First-principles data

| formula | symmetry | case | expt. | method | remark | result |
|---|---|---|---|---|---|---|
| rhombohedral Co2AgCu2 | No. 166 | (0001) in-plane biaxial strain of -1.2% | - | EAM (force field) | - | volume per atom 12.7 A^3/atom |
| monoclinic ZrTiWSi6 | No. 3 | (001) in-plane biaxial strain of -1.5% | - | LAK | - | DOS near EF (about ±0.2 eV) 0.220 states/eV per atom |
| hcp strontium | No. 194 | - | Sr (Fm-3m): volume = 56.32 Å³/atom (diffraction) | AM05 | - | volume per atom 53.8 A^3/atom |
| tetragonal gadolinium oxytelluride | No. 139 | - | volume = 19.67 Å³/atom (diffraction) | MACE-MPA-0 (machine-learned potential) | - | volume per atom 20.0 A^3/atom |
| Si5GeSb8 | Pm | +1% uniaxial strain along [100] | - | DFT-PBEsol | - | a 10.89 Å; unit cell dimension b 4.333 Å; c 10.81 Å; crystal density 4.447 g/cm3; ⟨dNN⟩ 2.626 Å; shortest Sb–neighbor distance in the first coordination shell 2.599 Å |
| B1 barium monoselenide | - | uniaxial strain ∥ [111]: +3.6% | - | DFT-r2SCAN | - | reciprocal of the direction-averaged inverse hole effective mass 0.538 m_e; strain energy 6.627 meV atom⁻¹; σ_uniaxial (tensile > 0) 1.667 GPa |
| trigonal Hf5NbC3N3 | No. 156 | (0001) in-plane biaxial strain of +1% | - | CHGNet 0.3.0 (machine-learned potential) | - | volume per atom 12.0 A^3/atom |
| L10 CoNi | - | under an applied pressure of 5 GPa | - | MEAM (force field) | - | volume per atom 10.8 A^3/atom |
| ZrPtS2Se2 | - | sheet | - | DFT-r2SCAN | doubtful | electron affinity χ 5.02 eV |
| cubic perovskite cesium trifluorozincate | - | - | - | DFT (LDA) | without LO-TO splitting | highest-frequency Γ mode without LO–TO splitting 333 cm⁻¹ |
| rhombohedral NaBiZr2O6 | No. 146 | (10-10) in-plane biaxial strain of -1% | - | HSE06@PBE | - | computed Eg^dir 4.405 eV |
| rhombohedral PbGeCTe | No. 160 | - | - | optB88-vdW | doubtful | DOS near EF (about ±0.2 eV) 0.139 states/eV per atom |